compound  space group  system  observed  theory  remark  result
PTaC2  R3m  -  -  r2SCAN+SOC  -  calculated band gap 0.00 eV
HfWO5  Pmma  neutral O interstitial, 28-atom cell  -  PBEsol  doubtful  net spin moment of the cell 0.167 μB; largest spin moment on one atom 0.086 μB
(010)-oriented GeCSi$_{6}$ surface  Cm  9.3 Å film  -  PBEsol  -  work function 4.92 eV
HfNb$_{3}$C$_{4}$  R-3m  neutral C self-interstitial, 32-atom cell, from the pure elements  -  PBEsol  -  defect formation energy 4.53 eV
HfTe3  P21/m  -  -  PBEsol  -  calculated band gap 0.00 eV
Nb$_{2}$SnPtS$_{8}$  -  atomically thin sheet  -  PBE  -  energy of formation -0.60 eV per atom
PdSeS  Pca2$_{1}$  neutral Pd self-interstitial, 24-atom cell, from the pure elements  -  PW91  doubtful: it includes the strain energy of another functional's geometry  defect formation energy 1.12 eV
rock-salt YN  Fm-3m  (110) surface, 6.9 Å film  bulk YN (Fm-3m): smallest direct gap = 1.45 eV (powder, optical absorption edge)  HSE06@PBE  -  calculated smallest direct gap 1.887 eV
(11-20)-oriented GeSi$_{3}$ surface  P3m1  7.7 Å film, hydrogen-capped  -  HSE06@PBE  -  calculated band gap 2.29 eV
TaVC$_{2}$  R-3m  substitutional Mo on the Ta site, 1 in 7  -  PBEsol  -  lattice constant a 3.044 Å; lattice constant c 14.73 Å; mean distance from the doped site to its 6 nearest neighbours 2.192 Å; change in volume per atom -0.466 %
Ga$_{3}$AlN$_{4}$  Pm  neutral vacant N site (site 1 of 4), 32-atom cell  -  LDA  doubtful  net spin moment of the cell 0.397 μB; largest spin moment on one atom 0.051 μB
(10-11)-oriented NaHg$_{2}$ surface  P6/mmm  10.7 Å film  -  r2SCAN+D4+SOC  -  density of states within about 0.2 eV of the Fermi level 0.394 states/eV per atom